First-principles data

We ran DFT (PBEsol) on HfSnGe2O8 [#10] and found that its lowest zone-center optical phonon frequency (negative if imaginary) is 101.3 cm^-1, its mean clamped-ion dielectric constant is 4.721, its mean phonon thermal conductivity κph at a temperature of 300 K is 17.13 W m⁻¹ K⁻¹, its average lattice thermal conductivity of the isotopically pure crystal at 300 K is 17.40 W m⁻¹ K⁻¹ and its static refractive index n(0) averaged over directions is 2.173.
We ran DFT (PBEsol) on Y4GaN5 [Immm] and found that its average electron effective mass is 0.25 m0.
We ran hybrid DFT (HSE06) on CaB2C2 [I4/mcm] and found that its calculated energy band gap is 1.00 eV.
We ran TASK on Y3Fe2Mg [#123] (remark: doubtful) and found that its magnetic moment per atom is 0.62 μB/atom.
We ran DFT (r2SCAN) on ordered Cs0.5Rb0.5CaAs [#99] and found that its ΔEf is -1.06 eV atom⁻¹.
We ran r2SCAN+rVV10 on PtSnO [#156] and found that its ΔEf is -0.59 eV atom⁻¹.
We ran DFT (r2SCAN) on KMgBO3 [#15] and found that its theoretical density is 2.915 g cm⁻³, its average nearest-neighbor distance is 1.696 angstrom, its unit-cell parameter a is 5.393 angstrom, its unit-cell parameter b is 9.603 angstrom, its c lattice constant is 5.787 angstrom and its conventional unit cell angle β is 111.7 degrees. Experimentally, KMgBO3 (P213) has a density of 2.543 g/cm³ (powder, X-ray density, X-ray diffraction).
When zircon LuVO4 (at 6 GPa) is calculated with optB88-vdW, the atomic volume is 12.4 Å3/atom. When LuVO4 (I41/amd) at ambient pressure is measured, the volume is 12.80 Å³/atom (298 K, diffraction).